Relaxed structures from a DFT study of Au on Hf's site in HfZrO4 (Cmmm)

They can include metastable forms and reference structures, such as a clean host or a free molecule. Learned potentials proposed many of the starting structures, and made any amorphous part.

A periodic cell (AuHf11O48Zr12, charge -3), relaxed in r2SCAN with forces of up to 0.29 eV/Å left:
72
Lattice="6.855 -6.8707 0 -6.855 -6.8707 0 0 0 -9.7154" pbc="T T T"
O 1.353 -3.468 -9.714
Zr 0 -10.299 -8.089
O -3.451 -8.992 -8.095
O 3.454 -8.992 -8.095
O 0 -8.169 -8.092
Zr -3.464 -6.872 -8.113
Zr 3.469 -6.872 -8.112
O 0 -5.576 -8.091
O -3.452 -4.752 -8.095
O 3.454 -4.752 -8.095
Zr 0 -3.446 -8.078
O -0.001 -12.207 -7.733
O -0.001 -1.535 -7.736
O -4.75 -6.871 -6.466
O -2.08 -6.873 -6.472
Hf 0.001 -6.873 -6.469
O 2.082 -6.873 -6.473
O 4.753 -6.872 -6.465
Hf -3.427 -3.437 -6.471
Hf 3.428 -3.436 -6.471
Hf 0.002 -0.002 -6.496
O -1.372 -10.171 -6.443
O 1.374 -10.173 -6.444
O -1.373 -3.571 -6.443
O 1.374 -3.57 -6.444
O 0.001 -12.393 -4.857
Zr 0.001 -10.332 -4.862
O -3.496 -8.982 -4.858
O 3.497 -8.982 -4.858
O 0.001 -8.18 -4.857
Zr -3.415 -6.872 -4.859
Zr 3.417 -6.872 -4.858
O 0.001 -5.564 -4.859
O -3.496 -4.762 -4.858
O 3.497 -4.762 -4.859
Zr 0.001 -3.412 -4.855
O 0.001 -1.351 -4.859
O -1.373 -10.174 -3.272
O 1.374 -10.173 -3.273
O -4.75 -6.872 -3.251
O -1.372 -3.571 -3.273
O 1.374 -3.573 -3.273
O -2.08 -6.871 -3.243
Hf 0 -6.871 -3.248
O 2.082 -6.871 -3.244
O 4.752 -6.872 -3.249
Hf -3.426 -3.437 -3.245
Hf 3.428 -3.438 -3.245
Hf 0 0 -3.221
O 0.003 -12.21 -1.98
O 0.003 -1.537 -1.985
Zr 0.001 -10.298 -1.637
O -3.453 -8.993 -1.621
O 3.453 -8.992 -1.621
O 0.002 -8.168 -1.625
Zr -3.467 -6.872 -1.603
Zr 3.466 -6.872 -1.602
O 0.001 -5.575 -1.624
O -3.452 -4.752 -1.621
O 3.453 -4.752 -1.62
Zr 0.002 -3.445 -1.627
O -1.352 -10.276 -0.002
O 1.354 -10.276 -0.001
O -4.685 -6.873 0.001
O -2.067 -6.872 -0.001
Hf 0.001 -6.872 0
O 2.069 -6.872 0.001
O 4.687 -6.873 -0.001
O -1.352 -3.467 0.001
Hf -3.427 -3.436 0
Hf 3.428 -3.436 0
Au 0.001 -0.005 -0.001

A periodic cell (AuHf11O48Zr12, charge -2, atomic moments summing to 1 μB), relaxed in r2SCAN with forces of up to 0.25 eV/Å left:
72
Lattice="6.855 -6.8707 0 -6.855 -6.8707 0 0 0 -9.7154" pbc="T T T"
Zr 0.005 -10.312 -8.09
O -3.442 -8.996 -8.095
O 3.453 -8.996 -8.095
O 0.005 -8.182 -8.093
Zr -3.455 -6.879 -8.101
Zr 3.466 -6.879 -8.1
O 0.005 -5.579 -8.096
O -3.442 -4.764 -8.097
O 3.453 -4.764 -8.097
Zr 0.004 -3.447 -8.095
O 0.004 -12.278 -7.84
O 0.005 -1.48 -7.834
O -1.359 -10.224 -6.455
O 1.37 -10.225 -6.456
Hf -6.849 -6.874 -6.486
O -4.752 -6.88 -6.466
O -2.079 -6.88 -6.481
Hf 0.005 -6.878 -6.476
O 2.089 -6.879 -6.482
O 4.763 -6.88 -6.465
O -1.357 -3.537 -6.456
O 1.368 -3.537 -6.457
Hf -3.422 -3.446 -6.473
Hf 3.432 -3.446 -6.473
O 0.005 -12.403 -4.857
Zr 0.005 -10.321 -4.857
O -3.467 -8.991 -4.857
O 3.477 -8.991 -4.858
O 0.005 -8.191 -4.858
Zr -3.409 -6.882 -4.857
Zr 3.42 -6.882 -4.858
O 0.005 -5.569 -4.858
O -3.465 -4.771 -4.858
O 3.476 -4.772 -4.858
Zr 0.006 -3.429 -4.857
O 0.006 -1.354 -4.858
O -1.359 -10.226 -3.259
O 1.37 -10.225 -3.259
O -1.358 -3.538 -3.259
O 1.369 -3.54 -3.259
O -4.753 -6.879 -3.25
O -2.079 -6.88 -3.233
Hf 0.005 -6.878 -3.239
O 2.089 -6.879 -3.234
O 4.763 -6.88 -3.249
Hf -3.421 -3.446 -3.242
Hf 3.432 -3.447 -3.242
Hf 0.004 -0.004 -3.229
O 0.006 -12.281 -1.871
O 0.007 -1.484 -1.885
Zr 0.006 -10.313 -1.625
O -3.443 -8.996 -1.62
O 3.453 -8.997 -1.62
O 0.006 -8.183 -1.622
Zr -3.456 -6.879 -1.615
Zr 3.464 -6.88 -1.614
O 0.005 -5.58 -1.619
O -3.442 -4.764 -1.618
O 3.452 -4.765 -1.618
Zr 0.006 -3.448 -1.621
O -1.347 -10.288 0
O 1.357 -10.289 0.001
O -4.751 -6.882 0.001
O -2.085 -6.883 0
Hf 0.005 -6.884 0
O 2.095 -6.884 0.001
O 4.76 -6.883 -0.001
O -1.348 -3.468 0
O 1.358 -3.469 0.001
Hf -3.424 -3.442 0
Hf 3.434 -3.442 0
Au 0.007 -0.017 -0.001
